DFT results

Compound & Symmetry & System & Theory & Remark & Result & experiment \\
\hline
Pt3Ti2Ta2O12 & Pn-3 & (201) surface & DFT-r2SCAN & may be polar & E$_{surf}$ 1.0 J/m^2 & - \\
NbBr$_{2}$ & I4/m, No. 87 & - & optB86b-vdW & - & theoretical density 4.83 g/cm³; decomposition energy ΔE$_{d}$ (compound minus competing phases) 129 meV/atom; total DOS at the Fermi energy 0.42 per eV per atom & - \\
Sc$_{2}$Os & I4/mmm, No. 139 & compare: mixture & DFT-PBEsol & - & V$_{0}$ (PBEsol) 19.61 A^3/atom; formation energy calculated with the PBEsol functional -0.368 eV atom⁻¹ & - \\
Zr$_{13}$Te$_{18}$ & P$\bar{3}$1m, No. 162 & - & r2SCAN+D3 & - & G 27 GPa; Young modulus 68 GPa & - \\
CaYScO$_{4}$ & Pnma, No. 62 & missing O atom (V$_\text{O}$) & the study of a defect (r2SCAN, against HSE06's band edges) & - & O vacancy formation energy under O-poor conditions with the Fermi level at mid-gap -2.04 eV & - \\
RuO$_{4}$ & C2/c, No. 15 & - & DFT-r2SCAN & - & net spin moment 0.0 μ_B/atom & - \\
Ca2PbZrO6 & R-3 & - & DFT-r2SCAN & - & r2SCAN high-frequency relative permittivity 4.09 & - \\
Sc$_{8}$In$_{23}$MoS$_{48}$ & R3, No. 146 & - & DFT-r2SCAN & - & bulk modulus B 85 GPa & - \\
KHf$_{3}$N$_{4}$ & R3m, No. 160 & - & DFT-r2SCAN & - & theoretical density 9.71 g/cm³; decomposition energy ΔE$_{d}$ (compound minus competing phases) 112 meV/atom; cohesive energy of the solid 6.46 eV atom⁻¹; total DOS at the Fermi energy 0.15 per eV per atom & - \\
Sc$_{2}$TaC$_{2}$ & P$\bar{3}$m1, No. 164 & - & DFT-r2SCAN & - & net spin moment 0.0 μ_B/atom & - \\
scheelite-type ScVO$_{4}$ & - & - & DFT-HSE06 & - & net spin moment 0.0 μ_B/atom & - \\
Sc$_{2}$ZrTaReOs$_{3}$ (312) surface & Pmm2, No. 25 & - & DFT-r2SCAN & - & E$_{surf}$ 2.8 J/m^2 & - \\
La7Mg & Fm-3m & - & DFT-r2SCAN & - & volume 35 A^3/atom & - \\
Mg$_{3}$Zn$_{12}$GeF$_{32}$ (011) surface & C2, No. 5 & - & r2SCAN+rVV10 & - & E$_{surf}$ 0.7 J/m^2 & - \\
BiScO$_{3}$ & Pnma, No. 62 & - & DFT-r2SCAN & - & volume 14 A^3/atom & volume = 13.74 Å³/atom (300 K, diffraction) \\
YCu$_{2}$ScS$_{4}$ (101) surface & P2$_{1}$/m, No. 11 & - & DFT-r2SCAN & - & E$_{surf}$ 0.6 J/m^2 & - \\
Ta$_{2}$Co$_{3}$Rh$_{3}$ & Im$\bar{3}$m, No. 229 & double counting: fixed, kelvin: 600 & r2SCAN+DMFT at 600 K with a fixed double counting & - & magnetic-ion character at the poorer band edge in DMFT, set to 0 if gapless or if a wide band determines the gap 0.00 % & - \\
ThTe4 & P4/mcc & - & r2SCAN+rVV10 & - & volume 38 A^3/atom & - \\
ordered In$_{0.25}$Ga$_{0.75}$Sb$_{0.75}$As$_{0.25}$ & Pmn2$_{1}$, No. 31 & - & r2SCAN+rVV10 & - & G 33 GPa; Young modulus 82 GPa & - \\
ThPt5 & F-43m & - & DFT-r2SCAN & - & formation enthalpy -0.8 eV atom⁻¹ & - \\
CuAsO$_{2}$ & Pbcm, No. 57 & - & r2SCAN+rVV10 & - & formation enthalpy -0.9 eV atom⁻¹ & - \\
Cs3ErAs2 & Ibam & elements: metals & DFT-r2SCAN & another defect is cheaper & formation energy E$_{f}$ of the most favorable swap defect between two different elements 3.49 eV & - \\
CrMnB8 & P21212 & - & DFT-r2SCAN & - & volume 7 A^3/atom & - \\
LaAu$_{2}$HgCd$_{8}$ (210) surface & I4$_{1}$/amd, No. 141 & slab: large & RPBE & relaxed again to a volume 8% larger than its try's & H adsorption energy (RPBE) 0.10 eV; energy of adsorption of CO (GGA-RPBE) -0.48 eV; relative adsorption energy E$_{ad}$(H) − E$_{ad}$(CO) at the RPBE level 0.58 eV & - \\
YPd$_{4}$Cu (116) surface & I4/mmm, No. 139 & - & RPBE & - & O adsorption energy (RPBE) 0.39 eV; energy of adsorption of CO (GGA-RPBE) -1.66 eV; relative adsorption energy E$_{ad}$(O) − E$_{ad}$(CO) at the RPBE level 2.05 eV & - \\
YBiO3 & Pnma & - & DFT-r2SCAN & - & average surface energy of the equilibrium crystal shape 0.92 J/m^2; percentage of total facet area from the dominant form in the equilibrium morphology 22 %; Wulff shape flatness 1.05; particle elongation (Gibbs–Wulff construction) 1.02; ECS sphericity 0.94; E$_{f}$ of a 5 nm nanoparticle -2.435 eV atom⁻¹ & - \\
tetragonal DyNbO$_{4}$ & - & - & DFT-HSE06 & 4f levels left out & calculated E$_{g}$^dir 5.62 eV & DyNbO4 (C2/c): optical gap = 4.93 eV (from a fit with excitons, not a Tauc plot, at room temperature, by diffuse reflectance, on a powder) \\
CrMoO3 & R-3 & - & r2SCAN+U & - & G 90 GPa; Young modulus 236 GPa & - \\
Ag$_{2}$WS$_{4}$ & I$\bar{4}$2m, No. 121 & - & r2SCAN+rVV10 & - & G 15 GPa; Young modulus 38 GPa & - \\
ordered Mg$_{0.5}$Cd$_{0.5}$Se & P$\bar{4}$m2, No. 115 & Ag at an interstitial site (Ag$_\text{i}$) & r2SCAN+rVV10 & - & total magnetic moment of the cell with one extra Ag atom relative to the pristine cell 0.00 Bohr magnetons & - \\
AlVO4 & P-1 & - & DFT-HSE06 & - & calculated band gap E$_{g}$ 4.7 eV & - \\
Fe3Co4Ni16B6 & F-43m & - & DFT-r2SCAN & - & net spin moment 0.7 μ_B/atom & - \\